## GaSbBP3 (P3m1)
DFT (PBEsol) results
average volume per atom: 19.2 Å^3/atom

## gold sulfide Au<sub>2</sub>S (Pn-3m)
DFT (PBEsol) results
average volume per atom: 24.0 Å^3/atom
measured: volume 21.09 Å³/atom (diffraction)